Simulation summary

We ran GGA-PBEsol on ScTlGeCl6 [P312, No. 149] and found that its hole effective mass (harmonic mean over directions) is 2.748 m₀, its G_Hill is 6.10 GPa, its polycrystalline Young's modulus (Hill) is 16.50 GPa, its elastic tensor component C11 is 36.44 GPa and its elastic tensor component C12 is 24.72 GPa. We ran HSE on ScWO4 [Cmmm, No. 65] (in the DyWO4 lattice) (remark: doubtful: the cells may be in different spin or electronic states, so their differences needn't come from the stated change) and found that its calculated band-gap energy is 0.0 eV. When BaSe2Te [Cc, No. 9] is calculated with DD-PBE0+SOC, the calculated direct gap Eg,dir is 2.288 eV. When Cd2SeTe [P4/nmm, No. 129] is calculated with HSE (remark: doubtful: it includes the strain energy of another functional's geometry), the formation energy from the elements is -0.5 eV/atom. We ran PET-MAD-S 1.6 (machine-learned potential) on In5GaAs6 [C222, No. 21] and found that its formation energy from the elements is -0.4 eV/atom. We ran GGA-PBEsol on AlIn3PAsSb2 [Cm] and found that its Vickers hardness predicted by an empirical model is 3.698 GPa, its isotropic aggregate VP is 4.058 km s⁻¹, its transverse wave speed cT in a polycrystalline solid is 2.181 km s⁻¹ and its Debye temperature (elastic) is 235.8 K. We ran SG4 on FeCu2Ga4 [I4/mmm, No. 139] (-3% biaxial strain in (100), no Poisson relaxation) and found that its N(E) within ~0.2 eV of EF is 0.466 states/eV per atom, its total energy per atom referenced to zero strain is 26.74 meV per atom and its mean in-plane stress σ∥ (positive = tensile) is -11.03 GPa. We ran r²SCAN on Cs2K2ZnP2 [R-3m] and found that its static dielectric constant is 9. We ran PET-OMAD-S (machine-learned potential) on W6Pb2GeP3 [Cmm2, No. 35] and found that its transverse wave speed cT in a polycrystalline solid is 2.490 km s⁻¹ and its Debye temperature (elastic) is 321.3 K. When TiW3B4 [Pmm2] is calculated with rev-vdW-DF2, the N(E) within ~0.2 eV of EF is 0.343 states/eV per atom. When SrAuCuSi2 [I-4m2] (+0.8% uniaxial strain along [001]) is calculated with GGA-PBEsol (remark: without LO-TO splitting), the top zone-centre optical mode is 366 cm⁻¹. We ran r²SCAN on K2Ag2TiSe4 [C222, No. 21] and found that its formation energy from the elements is -1.1 eV/atom. We ran SCAN on Cs2AlF5 (dicesium pentafluoroaluminate) [P4/mmm, No. 123] and found that its formation energy from the elements is -3.5 eV/atom. When Fe2NiSn [F-43m, No. 216] is calculated with r²SCAN, the ρ_calc is 8.927 g/cm³, the ⟨dNN⟩ is 2.594 angstrom, the cell parameter a is 5.992 angstrom and the average of the 8 shortest interatomic distances from the Sn site is 2.594 angstrom. We ran GGA-PBEsol on YScGa2N4 [C2/m, No. 12] and found that its static dielectric constant is 44. We ran MACE-MPA-0 (machine-learned potential) on TiVP [P-62m, No. 189] and found that its elastic tensor component C44 is 131.4 GPa, its VRH Poisson's ratio is 0.266, its isotropic aggregate VP is 8.302 km s⁻¹, its transverse wave speed cT in a polycrystalline solid is 4.685 km s⁻¹ and its Debye temperature (elastic) is 651.7 K. When Hf2GeSiO8 [C2/m, No. 12] is calculated with HSE, the calculated direct gap Eg,dir is 3.342 eV. When WTiSi2 [P4mm, No. 99] is calculated with LAK, the formation energy from the elements is -0.2 eV/atom. We ran GGA-PBEsol on Mn3ZnC [Pm-3m] and found that its N(E) within ~0.2 eV of EF is 1.015 states/eV per atom, its near-EF spin polarization is -31.01 % and its largest local spin magnetic moment μ_spin is 1.718 Bohr magnetons. In experiments on it, the ordered moment is 1.3 μB (powder, for Mn, 295 K, neutron diffraction). When TaSb4 [C2/c, No. 15] is calculated with PET-OMat-S (machine-learned potential), the atomic volume is 29 Å3/atom. We ran HSE on BeZn4SeTe4 [R3m, No. 160] and found that its calculated band-gap energy is 1.8 eV. We ran r²SCAN on OsSi4P4 [P1, No. 1] (under uniaxial strain of -1.5% in the [010] direction) and found that its total energy per atom referenced to zero strain is 2.778 meV per atom and its uniaxial stress (tension positive) is -3.517 GPa. When Ta2SiGe [Cmmm, No. 65] is calculated with DFT-LDA, the calculated band-gap energy is 0.0 eV. We ran r²SCAN on CaCd7O8 [P3m1, No. 156] (remark: doubtful) and found that its mean high-frequency relative permittivity is 5.392 and its mean long-wavelength refractive index is 2.322.